Calculated properties

Measurements on CdSiAs2 (I-42d) find a band gap of 1.6 eV. With evGW0 from r²SCAN, we obtain for chalcopyrite cadmium silicon arsenide a least direct gap by evGW0 of 1.60 eV.
With DFT-r2SCAN, we obtain for a (011)-oriented surface of lithium thallium protactinium fluoride (LiTl11Pa4F32) [P1, no. 1] a surface energy of 0.13 J/m².
Calculations on ruthenium zinc tin germanide (Ru4Zn2SnGe) [P4/mmm, no. 123] with r²SCAN+rVV10 (remark: the magnetic order is undecided) yield a magnetic moment of 0.13 μB per atom.
With DFT-r2SCAN, we obtain for a (20-21)-oriented surface of hafnium cobalt boride (HfCo3B2) [P6/mmm, no. 191] (without spin polarization) a work function of 4.47 eV.
With r²SCAN+D4, we obtain for Sc2ZrC2Bi2 [R3m] a shear modulus of 33 GPa and a Young's modulus of 84 GPa.
With r²SCANh, we obtain for half-Heusler SnAuSc a magnetic moment of 0.00 μB per atom.
Calculations on a (001)-oriented surface of calcium samarium silicide (CaSmSi2) [Pmmn, no. 59] with DFT-r2SCAN yield a work function of 2.05 eV.
With DFT-r2SCAN, we obtain for sodium cobalt sulfide (NaCo2S2) [Pnma, no. 62] a largest atomic moment of 1.98 μB, a magnetisation of 0.04 T and a size of the spin polarisation at Fermi level of 4 %.